{"compound": "dichromium triselenide", "space_group": "R3̄c", "method": "r²SCAN+rVV10", "volume [Å³ per atom]": 19.8, "experiment": "Cr2Se3 (R-3): volume 19.49 Å³/atom (diffraction)"}
{"compound": "MgGa₂SnO₆", "space_group": "P1̄", "method": "DFT (r2SCAN)", "volume [Å³ per atom]": 11.4}
{"compound": "Cu4O4TeS", "space_group": "P4/mmm", "method": "r²SCAN+rVV10", "remark": "the magnetic order is undecided", "largest atomic moment [μB]": 0.27, "magnetisation [T]": 0.15, "size of the spin polarisation at Fermi level [%]": 70, "lead of parallel spins over the best other order [meV per magnetic atom]": 1}
{"compound": "Ba2CeZrO6", "space_group": "R-3", "method": "hybrid DFT (HSE06)", "calculated least direct gap [eV]": 4.27}